Ca2LaAl3 (Cmcm, No. 63) / PBE / mean atomic volume: 28 Å³ per atom
BaSn (Cmcm) / PBE / mean atomic volume: 40 Å³ per atom [experiment: volume 38.53 Å³/atom (diffraction)]
TlInSi2Se6 (I4/mcm, No. 140) / r2SCAN+rVV10 / mean atomic volume: 29 Å³ per atom
Ba3V4O12 (Cmm2, No. 35) / r2SCAN+U / mean atomic volume: 13 Å³ per atom
K2PdBr5 (C2/m, No. 12) / r2SCAN+rVV10 / mean atomic volume: 31 Å³ per atom
V2TeO6 (C2/c, No. 15) / r2SCAN+rVV10 / mean atomic volume: 12 Å³ per atom
Mg3CdSe4 (I-42m) / HSEsol / mean atomic volume: 26 Å³ per atom
RbNiO (Cmcm, No. 63) / r2SCAN / mean atomic volume: 23 Å³ per atom
Rb3SbS4 (Cmc2_1, No. 36) / r2SCAN / mean atomic volume: 33 Å³ per atom [experiment: Rb3SbS4 (Pnma): volume 32.73 Å³/atom (diffraction)]
Eu3Ga2P4 (C2/c, No. 15) / r2SCAN / mean atomic volume: 24 Å³ per atom [experiment: volume 24.00 Å³/atom (90 K, diffraction)]
Mn2Cu3Ge (P6_3/mmc, No. 194) / r2SCAN / mean atomic volume: 13 Å³ per atom
W10Os2C7 (R-3m, No. 166) / r2SCAN / mean atomic volume: 12 Å³ per atom
ZnCrSe2 (I-42d, No. 122) / PBE / mean atomic volume: 24 Å³ per atom
Cs3NiO2(O2)2 (P-1, No. 2) / r2SCAN+U / mean atomic volume: 23 Å³ per atom
Ag2CoSe2 (Ibam) / r2SCAN / mean atomic volume: 20 Å³ per atom
HfTa2O7 (Ima2) / PBE / mean atomic volume: 13 Å³ per atom